Computed values

compound	space group	system	theory	remark	result	lab value
TiAl2	Fm-3m, no. 225	in the unit cell of PtAl2	r²SCAN	without LO-TO splitting	ω_max(Γ) 398 1/cm	-
AgCuBr2	P3m1	+1.5% biaxial strain in the (0001) plane	optB88-vdW	-	calculated Eg^dir 0.667 eV	-
HgSiBi2	P3m1, no. 156	at 3 GPa	r²SCAN	-	density of states within about 0.2 eV of the Fermi energy 0.470 states/eV per atom	-
ordered Sc0.8Ga0.2N	R-3m, no. 166	in the unit cell of Sc4InN5	GGA-PBE	-	calculated Eg^dir 1.366 eV	-
Nb2CN	Amm2, no. 38	-	GGA-PBEsol	-	formation enthalpy -0.94 eV/atom	-
Ta5SbAs3	Cm, no. 8	biaxially strained by +2% in the (001) plane	CHGNet 0.3.0 (machine-learned potential)	-	volume per atom 19.9 Å^3/atom	-
PdRu3	Pm-3m	-	PET-OMat-S (machine-learned potential)	-	incompressibility 264 GPa	-
YScTaNbO8	P2	-3.6% uniaxial strain along [001]	r²SCAN	-	conduction-band effective mass 2.25 mₑ	-
BiYO2Te	I4mm, no. 107	+2.4% uniaxial deformation along [100], cell otherwise fixed	PBE+D3(BJ)	-	average distance from each atom to its closest neighbor 2.506 Å; minimum distance from Te to its nearest neighbors 3.413 Å; longest Te bond length in the first coordination shell 4.313 Å	-
zinc(II) selenide (ZnSe)	-	biaxially strained by -1.5% in the (110) plane	GGA-PBEsol	-	calculated Eg^dir 1.230 eV	unstrained ZnSe (F-43m): band gap 2.82 eV
La2Pd3IrGa4	P4mm	-	PET-MAD-S 1.6 (machine-learned potential)	-	Voigt–Reuss–Hill shear modulus 16.06 GPa; Young's modulus E in the Hill approximation 45.81 GPa; elastic stiffness coefficient c11 137.2 GPa; elastic stiffness coefficient c12 64.10 GPa; elastic stiffness coefficient c13 99.39 GPa; elastic stiffness coefficient c33 145.2 GPa	-
BZO (BaZrO3)	Cmcm, no. 63	in the unit cell of SrZrO3	HSE06@PBE	-	calculated VBM–CBM gap 5.28 eV	unstrained BaZrO3 (perovskite, Pm-3m): band gap 5.0 eV (powder, optical spectroscopy)
rhombohedral aluminium carbide	-	-	PET-OMat-S (machine-learned potential)	-	volume per atom 11.7 Å^3/atom	volume 11.42 Å³/atom (diffraction)
BaPO3	P21/c, no. 14	-	HSE06@PBE	-	calculated VBM–CBM gap 6.63 eV	-
NbSiC2	P63mc, no. 186	-	PET-OMat-S (machine-learned potential)	-	formation enthalpy 0.13 eV/atom	-
β-RuP4	P-1	-	GGA-PBEsol	-	formation enthalpy -0.53 eV/atom	-
ordered Mg0.5Zn0.5O	R-3m, no. 166	-2.4% [1-100] uniaxial strain	rigid-ion Morse (force field)	-	volume per atom 9.2 Å^3/atom	-
TiZrS4	P3m1	+0.75% uniaxial strain along [11-20]	GW (G0W0 from PBE)	-	calculated Eg^dir 1.436 eV	-
WSi2C3	P3m1	-	GGA-PBEsol	-	formation enthalpy 0.06 eV/atom	-
Al4N3P	P-43m, no. 215	-	GGA-PBEsol	-	formation enthalpy -0.96 eV/atom	-
Sc3InGa2N6	C2/c	-	HSE06	-	calculated VBM–CBM gap 2.75 eV	-
Zn2SSe	P3m1	-1% biaxial strain in the (0001) plane	r²SCAN	-	volume per atom 20.7 Å^3/atom	-
ordered W0.5Mo0.5S2	Pm, no. 6	-	PBE+D3(BJ)	without LO-TO splitting	ω_max(Γ) 452 1/cm	-
RuCoAl2	I4/mmm, no. 139	+1% [100] uniaxial strain	revPBE	doubtful	density of states within about 0.2 eV of the Fermi energy 0.505 states/eV per atom	-